Calculated properties

[DFT-r2SCAN] O7 Si2 Y2 in P4₃2₁2: volume = 12.2 Å³ per atom [experiment: O7 Si2 Y2 (C2/m): volume = 12.92 Å³/atom (280 K, diffraction)]
[DFT-r2SCAN] Ca1 In4 Ni1 (110) in Cmcm, 12.7 Å thick film: surface energy = 0.87 J/m²